[HSE06 hybrid DFT] Ag2KS4Sb (space group I-42m): computed minimum vertical gap between the valence and conduction bands = 2.07 eV
[a hybrid's calculation of manganese's light (HSE06 ΔSCF on r2SCAN+U's structure, scaled to measurement)] CsZnPH4Br4 (space group P21/c): E_em(Mn²⁺) = 2.27 eV
[r2SCAN meta-GGA] HgLu2O4 (space group C2/m): formation enthalpy = -2.9 eV per atom
[HSE06+TS (on r2SCAN+D4's structures)] GeHf2Te2 (space group P-3c1), scheme: MBD-FI, parts: layers: HSE06 exfoliation energy E_exf with TS dispersion correction = 27.1 meV Å⁻²
[r2SCAN meta-GGA] CuMnS2 (101) surface (space group Pnma): surface energy = 0.4 J/m²
[r2SCAN+rVV10] As3CaGa2Y (space group P3m1): net magnetization = 0.0 Bohr magnetons per atom
[r2SCAN+rVV10] Al2Ga2MgSe6Te2Zn (space group P-3m1): B_0 = 35 GPa
[HSE06 hybrid DFT] BLiSi (space group Pnma): computed bandgap energy = 0.5 eV
[r2SCAN+rVV10] GeScTe3 (space group R-3), neutral v_{Ge} center: net moment change per monovacancy (ΔM_vac) = 0.00 μB
[r2SCAN meta-GGA] AsNaSr (10-11) surface (space group P-62m) (remark: may be polar): surface energy = 0.7 J/m²
[r2SCAN meta-GGA] La2N6V2Zr (space group Ccce): average volume per atom = 13 Å^3/atom
[HSEsol] O4SSn (space group Pnma): computed minimum vertical gap between the valence and conduction bands = 5.46 eV, bandgap calculated with spin–orbit coupling (SOC) = 5.43 eV, mass density = 3.95 g/cm^3; vs experiment: density = 4.18 g/cm³ (293 K)